First-principles data

Crystal  Space group  Case  Theory  Remark  Result  lab value
(101)-oriented BaCaSn surface  Pnma, No. 62  -  r²SCAN+rVV10  -  E_vac − E_VBM 2.63 eV  -
Y2BeO4  Pnma  -  r²SCAN+rVV10  -  volume 12.9 Å³ per atom  volume 12.98 Å³/atom (diffraction)
scheelite-type HfGeO₄  -  -  phonons at Γ and the response to a field (r²SCAN+rVV10)  -  static relative permittivity supplied to AMSET 16.1; effective polar-mode energy Epo 70 meV  -
Mo  Im-3m  -  r2SCAN meta-GGA  -  volume 15.7 Å³ per atom  volume 15.58 Å³/atom (diffraction)
Sr3TiO5  I4/mcm  gap: own, wavelength: 589, thickness: 500  r²SCAN with independent particles and r²SCAN's gap, at 589 nm  -  refractive index n at 589 nm (below the direct band gap) 2.03; birefringence at 589 nm (if below the direct band gap) 0.052  -
(104)-oriented Ba₃TeO₄Br₂ surface  Amm2, No. 38  -  r2SCAN meta-GGA  -  E_surf 0.42 J/m2  -
Zr₃SiO₈  I4̄2m, No. 121  -  PBE0  -  magnetic moment per atom 0.00 μ_B/atom  -
Pt₇CdSi₂  I4/mmm, No. 139  -  r2SCAN meta-GGA  -  magnetic moment per atom 0.00 μ_B/atom  -
NiPdSi₂  Pmc2₁, No. 26  -  r²SCAN, harmonic  -  r²SCAN maximum phonon frequency ω_max 409 cm⁻¹; min. cell-doubling phonon freq. (r2SCAN, imaginary as negative) 81 cm⁻¹; edge wavenumber ratio ν_high/ν_low for the first gap in the r2SCAN lattice vibration spectrum (1 in the absence of a gap) 1.06; CV per unit volume at 298 K (r²SCAN, harmonic) 2.767 MJ/(m³·K)  -
Sc3MgAu4  Im-3m  (111) surface  r²SCAN+rVV10  -  E_surf 1.50 J/m2  -
Pb2VO2(SeO3)2Cl  P21  -  r²SCAN+rVV10  -  magnetic moment per atom 0.00 μ_B/atom  -
ZrGeTe  P4/nmm  -  r²SCAN+D4, from the Fermi surface  -  average unscreened plasma frequency 3.31 eV  -
MgGeO₃  C2/c, No. 15  temperature: 300  Boltzmann equation in PET-MAD, on a structure that the potential relaxed and DFT didn't  -  mean lattice thermal conductivity κL at 300 K (BTE, machine learning potential) 12.29 W/(m·K); phonon thermal conductivity in the direction of highest conductivity at 300 K from Boltzmann transport calculations with an ML potential 17.61 W/(m·K); phonon thermal conductivity κph in the direction where it is lowest, from the Boltzmann equation with an ML potential at 300 K 9.22 W/(m·K); ratio of maximum to minimum directional lattice thermal conductivity at 300 K from the Boltzmann transport equation with a machine learning interatomic potential 1.91; average lattice thermal conductivity without isotope scattering at 300 K from the Boltzmann transport equation with a machine-learned interatomic potential 12.63 W/(m·K); mean frequency-normalised phonon linewidth at 300 K from MLIP-based Boltzmann transport 1.13 %  -
CdSn3Ta2O9  Cm  -  r2SCAN meta-GGA  -  magnetic moment per atom 0.00 μ_B/atom  -
InTe  P6₃/mmc, No. 194  temperature: 600, bands: hse06, doping: 19  Boltzmann transport with scattering in proportion to the density of states (r²SCAN's bands fitted to HSE06's, with spin-orbit coupling)  -  Seebeck coefficient at 600 K and an electron concentration of 10¹⁹ cm⁻³ (scattering rate proportional to the DOS) -273 μV/K; Seebeck coefficient at 600 K and a hole concentration of 10¹⁹ cm⁻³ (scattering rate proportional to the DOS) 208 μV/K  -
Li₂PdO₃  C2/m, No. 12  -  HSE06 hybrid DFT  -  calculated bandgap 3.29 eV  band gap 2.29 eV (UV-vis diffuse reflectance)
Mg₃Ga  Pm3̄m, No. 221  -  r2SCAN meta-GGA  -  volume 20.1 Å³ per atom  -
Li₆UPd₁₂  R3̄, No. 148  -  r²SCAN, with independent particles  -  imaginary part of the film's refractive index at 248 nm 2.27; film refractive index at 248 nm 1.27  -
Ag₂CdGeTe₄  I4̄, No. 82  -  HSE06 hybrid DFT  -  HSE06 Fermi surface complexity factor for electrons 0.8; effective mass m* of electrons along the axis of smallest mass from the HSE06 hybrid functional 0.09 m_e; HSE06 conduction-band effective mass in the heavy-mass direction 0.09 m_e; minimum vertical separation between the two lowest conduction bands near the CBM (HSE06) 1.65 eV; assured electron complexity factor (HSE06) 0.8; assured electron DOS mass mde calculated with the HSE06 hybrid functional 0.08 m_e  -
DyAlCO  P6₃mc, No. 186  -  HSE06 hybrid DFT  4f levels left out  calculated lowest direct bandgap 3.05 eV; calculated fundamental gap including spin–orbit effects 2.12 eV  -
Al₂Si₂O₇  C2/c, No. 15  -  perturbation theory (r²SCAN)  -  clamped-ion permittivity ε∞ used for AMSET transport calculations 2.7  -
Nb₃Ni  Pm3̄n, No. 223  -  r2SCAN meta-GGA  -  rms Fermi velocity 2.66 10⁵ m/s; ωp (E ∥ a) 3.19 eV; plasma frequency along the b axis 3.19 eV; ωp,c 3.19 eV  -
Ba₂SiTe₄  P2₁/m, No. 11  -  HSE06 hybrid DFT  -  smallest HSE06 direct gap between the first and second conduction bands near the band edge (up to 5 eV) 0.31 eV  -
LaCdGa  C2/m, No. 12  -  r2SCAN meta-GGA  -  volume 25.0 Å³ per atom  -
ZrCo₄B₄  P4₂/n, No. 86  -  r2SCAN meta-GGA  -  calculated bandgap 0.00 eV  -
Sc₃Ni₂Zn₃  P6̄2m, No. 189  -  r2SCAN meta-GGA  -  electrical resistivity due to phonon scattering at 300 K in the direction of highest conductivity (r²SCAN plus any spin-orbit coupling correction) 31.38 μΩ·cm  -
Ca₂TeSe  R3m, No. 160  -  r²SCAN+rVV10  -  bulk modulus 31 GPa  -
BiSb  R3m  -  HSE06 hybrid DFT  -  calculated lowest direct bandgap 0.46 eV  -
(110)-oriented ScHf₂Sn surface  Cmcm, No. 63  -  r2SCAN meta-GGA  -  work function Φ 4.10 eV  -
TaPd₃  Pm3̄m, No. 221  -  r2SCAN meta-GGA  the magnetic order is undecided  magnetic moment per atom 0.23 μ_B/atom  -
hexagonal perovskite Ba₅Nb₄O₁₅  -  -  MPB, on r²SCAN with the gap of HSE06  -  smallest distance between the centers of two waveguides for 450 nm light 657 nm  -
chalcopyrite CuInTe₂  -  -  r²SCAN, at 300 K with vibrations  -  V(300 K) from r2SCAN with phonon contributions 30.61 Å³ per atom  volume 29.33 Å³/atom (diffraction)